Computed values

When beta-magnesium molybdate(110) surface is calculated with r²SCAN, the adsorption energy of atomic hydrogen on a surface anion is 0.69 eV.
When Ag7In6(0001) surface (space group R-3m) is calculated with r²SCAN, the surface formation energy is 0.58 J/m2.
We ran r²SCAN on Bi31CrO32Se16 (space group Cmm2) (remark: the magnetic order is undecided) and found that its largest site-resolved magnetic moment is 2.28 μ_B, its magnetisation μ0M is 0.02 T and its energy advantage of parallel spin alignment over the best alternative arrangement is 0.0 meV per magnetic atom.
We ran RPBE on Zr4BN3(100) surface (space group Pm-3m) and found that its RPBE adsorption energy of H is -0.27 eV.
We ran G₀W₀@r2SCAN on chalcopyrite cadmium germanium phosphide (space group I-42d) and found that its theoretical Eg^G₀W₀ is 1.72 eV. In the lab, it shows a band gap of 1.8 eV.
We ran r2SCAN+rVV10 on Pb(HCO2)2 (lead(II) formate) (space group P212121) and found that its G-modulus is 14 GPa and its Young's modulus of elasticity is 38 GPa.
We ran HSEsol on PbAl2Te4 (space group P4/nbm) and found that its volume is 31.0 Å^3/atom.
When niobium trisulfide-HP(20-3) surface is calculated with r2SCAN+D4, the surface formation energy is 0.26 J/m2.
When Y3GaO6 (space group Cmc21) is calculated with an estimate of Ce³⁺'s light (r2SCAN+U ΔSCF and a learned potential's force constants, scaled to measurement), the estimated photon energy of 5d → 4f emission from trivalent cerium is 2.58 eV.
We ran r2SCAN+rVV10 on Ag2Ga2Se3S(11-1) surface (space group C2) and found that its surface formation energy is 0.52 J/m2.
When a Pb_Se center in chalcopyrite CuBSe2 is calculated with the study of a defect (r2SCAN, against HSE06's band edges), the mid-gap defect formation energy in the most favourable chemical-potential limit is 3.91 eV.
We ran r2SCAN+U on SrCrF4 (space group I4/mcm) (metal: Sr, role: anode) and found that its average potential for strontium uptake down to 0.05 V is 2.27 V, its capacity for strontium uptake on discharge to 0.05 V is 249 mAh/g and its volumetric change when discharged against strontium to a 0.05 V cut-off is 25 %.
When Li2Ni2C (space group P4/mmm) is calculated with r2SCAN+rVV10, the incompressibility is 111 GPa.
When Cu4In3AlSe8 (space group P1) is calculated with HSE06 with spin-orbit coupling where it matters, averaged at 300 K, over all directions, the direction-averaged hole mass from HSE06 is 0.78 m0.
We ran r²SCAN on pyrochlore calcium pyrotantalate and found that its incompressibility is 164 GPa.
We ran r2SCAN+rVV10 on Sc7Ag2Te2 (space group Imm2) and found that its net magnetic moment μ is 0.22 μ_B/atom.
We ran HSE06 on CaZrGeO5 (space group P-1) and found that its theoretical smallest valence-to-conduction band separation at the same k-point is 5.69 eV, its theoretical Eg^SOC is 5.69 eV, its ρ is 4.42 g/cm³ and its E_hull (compound itself excluded from the hull) is 5 meV/atom.
When Ca7CuNi12O32 (space group Cm) is calculated with r2SCAN+U, the G-modulus is 60 GPa and the Young's modulus of elasticity is 157 GPa.
We ran the study of a defect (r2SCAN+rVV10, against HSE06's band edges) on a B_C center in C5H4O2N4 (space group P-1) and found that its mid-gap defect formation energy in the most favourable chemical-potential limit is 2.60 eV.
When Mg2Al2Te2S3 (space group P-3m1) is calculated with r2SCAN+rVV10, the ρ is 3.49 g/cm³, the E_hull (compound itself excluded from the hull) is 34 meV/atom and the cohesive energy Ec is 3.98 eV per atom.
We ran r²SCAN on L12 ScPt3 (space group Pm-3m) and found that its ρ is 16.63 g/cm³, its E_hull (compound itself excluded from the hull) is -134 meV/atom, its cohesive energy Ec is 6.37 eV per atom and its N(EF) is 0.74 per eV per atom.
We ran r²SCAN on MnFe4SiB2(102) surface (space group I4/mcm) and found that its surface formation energy is 2.40 J/m2.
We ran r²SCAN on the (331) surface plane of Sb2O5 (antimony(V) oxide) (space group C2/c) and found that its surface formation energy is 1.14 J/m2.
We ran GGA-PBEsol on TlCu4S3 (space group P4/mmm) and found that its ρ is 6.87 g/cm³ and its N(EF) is 0.44 per eV per atom.